First-principles data

| Crystal | Symmetry | System | Method | Remark | Result | observed |
|---|---|---|---|---|---|---|
| Cs2SO4 | Pnma | - | optB88-vdW | - | heat of formation -2.03 eV per atom | formation enthalpy = -339.38 kcal/mol (298 K) |
| baddeleyite-type hafnium oxide | - | - | PET-MAD (a learned potential that was trained on r2SCAN), at its own relaxed structure and not DFT's | - | volume per atom 11.6 Å3/atom | volume = 11.53 Å³/atom (diffraction) |
| vacancy-ordered double perovskite cesium hexabromostannate | Fm3̄m, no. 225 | on the r2SCAN+rVV10 structure | B3LYP | - | computed minimum direct band gap 2.61 eV | - |
| SmCsGeSe₄ | P2₁2₁2₁, no. 19 | on the r2SCAN+rVV10 structure | DFT-HSE06 | 4f levels left out | computed minimum direct band gap 2.63 eV | band gap = 2.2 eV |
| full-Heusler MnRu₂Ge | - | - | HSE06+D3 | in its own antiferromagnetic order | net spin moment 0.00 μB per atom | - |
| AgBiP2Se6 | R-3 | - | r2SCAN+D3 | - | computed minimum direct band gap 1.70 eV | smallest direct gap = 1.67 eV (at 20 K, by thermoreflectance, on a thin flake) |
| EuGa2Se4 | Fddd | - | r2SCAN+D4 | - | net spin moment 0.00 μB per atom | - |
| 1T-tin disulfide | - | - | r2SCAN0 | - | volume per atom 24.2 Å3/atom | - |